DFT results

Ge3TeSSe4 in P3m1; r2SCAN+D3(BJ); atomic volume 23 Å^3/atom
hexagonal Gd2O2S, under biaxial strain of +2.25% in the (11-20) plane; CHGNet 0.3.0 (machine-learned potential); atomic volume 18 Å^3/atom; vs experiment: unstrained Gd2O2S (P-3m1): volume = 17.15 Å³/atom (293 K, diffraction)
PdNb2S6 in C2/m, under biaxial strain of +2.4% in the (010) plane; r2SCAN+D3(BJ); atomic volume 20 Å^3/atom
V4MnMo3 in P4/mmm, P4/mmm ordered phase, 50% dissimilar pairs; PET-OMat-S (machine-learned potential); atomic volume 14 Å^3/atom
Pd2Sn3 in P63/mmc, under biaxial strain of -1.5% in the (10-10) plane; r²SCAN; atomic volume 21 Å^3/atom
HfZrSi2O8 in Cm; r²SCAN; atomic volume 12 Å^3/atom
W3Se2Te4 in P-6m2; r2SCAN+rVV10; atomic volume 25 Å^3/atom
La3NbO7 in Cmcm; MACE-MPA-0 (machine-learned potential); atomic volume 15 Å^3/atom; vs experiment: volume = 15.01 Å³/atom (diffraction)
Sn3HfS3Se5 in P3m1, -1% biaxial strain in the (0001) plane; r2SCAN+rVV10; atomic volume 25 Å^3/atom
AuPF6 in Fm-3m; r²SCAN; atomic volume 18 Å^3/atom
ZnS in I4/m; PET-OMAD-S (machine-learned potential); atomic volume 23 Å^3/atom; vs experiment: ZnS (16-layer polytype, P63mc): volume = 19.78 Å³/atom (diffraction)
V3N in P6322; MACE-MPA-0 (machine-learned potential); atomic volume 12 Å^3/atom